Simulation summary

In the lab, TiAu (Pmma) shows an ordered moment of 0.15 μB (for Ti, at 2 K, by neutron diffraction, on a polycrystal). When TiAu (P-6m2) (1 + 1 superlattice) is calculated with PBE, the D(E) averaged from about 0.4 eV below to about 0.4 eV above EF is 1.126 states/eV per atom, the spin polarization near the Fermi level is 1.40 % and the largest single-site spin moment (m_max) is 0.567 μ_B.
When a nanosheet of Cd2AsI (parallel-stacked bilayer with I in the hollow position) is calculated with PET-OMat-S+D3(BJ) (machine-learned potential), the bilayer E_bind per unit area is 0.267 J/m^2.
We ran PBE0@PBE on a nanosheet of SnBiSbS4 (parallel-stacked bilayer, S on top of Sb) and found that its calculated minimum direct band gap is 1.540 eV.
When Cu2TlInS4 (I-4, No. 82) is calculated with PET-OMat-S (machine-learned potential), the elastic stiffness c44 is 34.58 GPa, the largest normal-mode wavenumber at the simulation cell's Brillouin-zone center is 289.0 cm-1, the ν_VRH is 0.325, the longitudinal sound velocity vl (polycrystalline) is 4.118 km s⁻¹, the transverse sound velocity vt of the polycrystalline aggregate is 2.099 km s⁻¹ and the ΘD (elastic) is 248.6 K.
When HfZrTi2O8 (P2, No. 3) (1:1 superlattice) is calculated with PBEsol (remark: doubtful), the electron effective mass is 3.44 m_e.
We ran SevenNet-l3i5 (machine-learned potential) on MoWAl2N4 (P3m1) (1 + 1 superlattice) and found that its G_VRH is 57.01 GPa, its E_Hill is 156.6 GPa, its elastic stiffness c11 is 266.7 GPa, its elastic stiffness c12 is 132.7 GPa, its elastic stiffness c13 is 181.6 GPa and its elastic stiffness c33 is 406.3 GPa.
When HfZrN2 (C2/m, No. 12) is calculated with r2SCAN, the formation energy is -1.92 eV per atom.
When a nanosheet of GeSb2Te4 (GST124) is calculated with rev-vdW-DF2, the a-axis lattice constant is 4.236 angstrom, the nearest-neighbor distance averaged over all atoms is 2.981 angstrom and the vertical distance between the top and bottom atoms is 11.14 angstrom.
We ran MACE-MPA-0 (machine-learned potential) on InGaNAs (Pc, No. 7) (2:2 superlattice) and found that its G_VRH is 26.40 GPa, its E_Hill is 70.62 GPa, its ν_VRH is 0.337, its theoretical Vickers hardness (Hv, empirical model) is 3.987 GPa, its longitudinal sound velocity vl (polycrystalline) is 4.288 km s⁻¹ and its transverse sound velocity vt of the polycrystalline aggregate is 2.125 km s⁻¹.
We ran PBE on TiVCN (P4/mmm, No. 123) (remark: doubtful: it includes the strain energy of another functional's geometry) and found that its formation energy is -0.95 eV per atom.
When HfTiV2C2N2 (P4/mmm) (2 + 2 superlattice) is calculated with PBEsol, the density is 8.063 g cm⁻³, the nearest-neighbor distance averaged over all atoms is 2.082 angstrom, the a-axis lattice constant is 3.049 angstrom, the length of lattice vector c is 16.85 angstrom, the average distance from Ti to its 6 nearest neighbors is 2.119 angstrom and the average distance from Hf to its 6 nearest neighbors is 2.160 angstrom.
We ran LDA on a sheet of InGaS2 (two layers, parallel, S over a hollow) (remark: doubtful) and found that its electron affinity is 4.62 eV.
We ran WC on a nanosheet of VTe2 (vanadium ditelluride) (parallel-stacked bilayer with Te in the hollow position) and found that its magnetization M is 0.31 μB/atom.
We ran LDA on WGe2 (tungsten digermanide) (I4/mmm, No. 139) and found that its formation energy is -0.03 eV per atom.
We ran PBE on Rb2SnCdI6 (P4/m, No. 83) and found that its formation energy is -1.05 eV per atom.
When a nanosheet of ZrS2 (zirconium disulfide) (2L, θ = 180°, S aligned over a deeper S atom) is calculated with HSE06, the calculated minimum direct band gap is 2.530 eV.